{"formula": "TiNiSi2", "sg": "Pmn21", "case": "(001) biaxial strain, ε = +1.6%", "xc": "CHGNet 0.3.0 (machine-learned potential)", "average volume per atom [Å3/atom]": 13}
{"formula": "LiAgMn2O4", "sg": "P2/m", "case": "lattice parameters set to LiAgNi2O4 values", "xc": "PBE", "electronic DOS in a window of about ±0.2 eV centered on the Fermi energy [states/eV per atom]": 0.503, "spin polarization near EF [%]": 17.96, "maximum site-projected spin moment [Bohr magnetons]": 3.977}
{"formula": "zinc-blende CdTe", "case": "(111) biaxial strain, ε = +1%", "xc": "PBE", "average volume per atom [Å3/atom]": 37, "measured": "unstrained CdTe (F-43m): volume 34.01 Å³/atom (diffraction)"}
{"formula": "CsAu3S2", "sg": "P-3m1", "xc": "PBEsol", "average volume per atom [Å3/atom]": 29, "measured": "volume 28.11 Å³/atom (diffraction)"}
{"formula": "Cr2As", "sg": "P4/nmm", "case": "-1% biaxial strain in the (001) plane", "xc": "PET-OMat-S (machine-learned potential)", "E(ε) − E(0) [meV atom⁻¹]": 2.148, "average in-plane stress (tensile positive) [GPa]": -2.741}
{"formula": "ordered Zr0.5Ti0.5N", "sg": "P4/mmm", "case": "+0.5% [001] uniaxial strain", "xc": "r2SCAN", "electronic DOS in a window of about ±0.2 eV centered on the Fermi energy [states/eV per atom]": 0.416}
{"formula": "YInGaN3", "sg": "I4mm", "xc": "PW91", "theoretical bandgap energy [eV]": 0.0}
{"formula": "rock-salt CsBr", "sg": "Fm-3m", "case": "at 3 GPa", "xc": "PBE0", "theoretical lowest direct bandgap [eV]": 6.599, "measured": "CsBr (Pm-3m) at ambient pressure: band gap 7.3 eV"}
{"formula": "ZrTa8AlC6", "sg": "P-6m2", "case": "(0001) biaxial strain, ε = +1.6%", "xc": "PBEsol", "average volume per atom [Å3/atom]": 13}
{"formula": "AuCu7In4", "sg": "P-3m1", "xc": "AM05", "E_form [eV/atom]": 0.0}
{"formula": "MgLa2TiO6", "sg": "P21/c", "xc": "PBE", "remark": "doubtful", "orientationally averaged effective hole mass (harmonic average) [m0]": 1.312}
{"formula": "wurtzite LiI", "xc": "vdW-DF-cx", "average volume per atom [Å3/atom]": 34, "measured": "LiI (Fm-3m): volume 27.00 Å³/atom (diffraction)"}
{"formula": "Zn2HgS2Se", "sg": "Cm", "xc": "PBE", "E_form [eV/atom]": -0.5}
{"formula": "InGaAl4P6", "sg": "C222", "case": "+1.5% uniaxial strain along [010]", "xc": "PBEsol", "average volume per atom [Å3/atom]": 21}
{"formula": "Si2CO6", "sg": "C2", "case": "+2.4% [010] uniaxial strain", "xc": "MACE-MPA-0 (machine-learned potential)", "average volume per atom [Å3/atom]": 11}
{"formula": "WTe2", "case": "sheet", "xc": "PBE", "average in-plane Young's modulus Y2D [N/m]": 86.03}
{"formula": "ordered IrGe0.5Si0.5", "sg": "Pmn21", "case": "-3% [100] uniaxial strain", "xc": "PBE", "average volume per atom [Å3/atom]": 15}
{"formula": "ordered Ga0.25In0.75N", "sg": "P-43m", "xc": "PBEsol+D3(BJ)", "average volume per atom [Å3/atom]": 14}
{"formula": "Hg2ZnTe3", "sg": "C2", "xc": "PBE", "remark": "without LO-TO splitting", "highest phonon wavenumber at q = 0 (without LO–TO splitting) [cm⁻¹]": 183}
{"formula": "SnO2", "sg": "I-42d", "xc": "PBEsol", "unit-cell edge length a [angstrom]": 5.792, "length of lattice vector c [angstrom]": 7.862, "mass density [g/cc]": 3.796, "average distance from each atom to its closest neighbor [angstrom]": 1.955, "measured": "SnO2 (rutile, P42/mnm): density 6.85 g/cm³"}
{"formula": "TiMo2", "sg": "I4/mmm", "xc": "EAM (force field)", "average volume per atom [Å3/atom]": 16}
{"formula": "FeNiO2", "sg": "C2/m", "case": "+2% biaxial strain in the (100) plane, other dimensions held", "xc": "PBE", "maximum site-projected spin moment [Bohr magnetons]": 3.385, "E(ε) − E(0) [meV atom⁻¹]": 7.124, "average in-plane stress (tensile positive) [GPa]": 6.545}
{"formula": "TiO2-II", "sg": "Pbcn", "case": "-0.5% biaxial strain in the (001) plane", "xc": "GFN1-xTB (tight binding)", "E(ε) − E(0) [meV atom⁻¹]": 0.350, "average in-plane stress (tensile positive) [GPa]": -1.212}
{"formula": "Sc2InGa2N5", "sg": "R-3m", "case": "biaxially strained by +2.25% in the (0001) plane, cell otherwise fixed", "xc": "PBE", "theoretical bandgap energy [eV]": 0.9}
{"formula": "wurtzite BeTe", "case": "(0001) biaxial strain, ε = -0.75%", "xc": "GW (G0W0 from PBEsol)", "theoretical bandgap energy [eV]": 3.0, "measured": "unstrained BeTe (F-43m): band gap 2.8 eV (indirect)"}
{"formula": "δ-HAlO2", "sg": "Pmn21", "xc": "PBE", "electron effective mass m* [m0]": 0.38}
{"formula": "La2PtSiO6", "sg": "P4/mmm", "xc": "SevenNet-0 (machine-learned potential)", "average volume per atom [Å3/atom]": 13}
{"formula": "ordered NiGe0.5Si0.5", "sg": "P21", "case": "biaxially strained by +2% in the (001) plane, cell otherwise fixed", "xc": "PBEsol", "average distance from each atom to its closest neighbor [angstrom]": 2.384, "d_min(Si–first shell) [angstrom]": 2.353, "maximum distance from Si to its first-shell neighbors [angstrom]": 2.931}
{"formula": "wurtzite GaN", "xc": "r2SCAN", "theoretical lowest direct bandgap [eV]": 2.263, "measured": "band gap 3.5 eV (hexagonal, 0 K)"}
{"formula": "ordered Ti0.5Hf0.5O2", "sg": "Pnc2", "case": "lattice parameters set to SnHfO4 values", "xc": "HSEsol", "theoretical bandgap energy [eV]": 4.4, "measured": "Ti0.5Hf0.5O2 (orthorhombic, Pbcn): optical gap 3.42 eV (film, annealed, indirect allowed transition, XPS Hf:Ti 0.38:0.62, optical absorption)"}
{"formula": "NdLa", "sg": "R-3m", "case": "-0.75% biaxial strain in the (0001) plane", "xc": "PBE", "out-of-plane strain ε⊥ for the (0001) orientation [%]": 0.295}
{"formula": "ordered Hf0.5Ti0.5N", "sg": "C2/m", "case": "lattice parameters set to HfZrN2 values", "xc": "vdW-DF-cx", "electronic DOS in a window of about ±0.2 eV centered on the Fermi energy [states/eV per atom]": 0.363}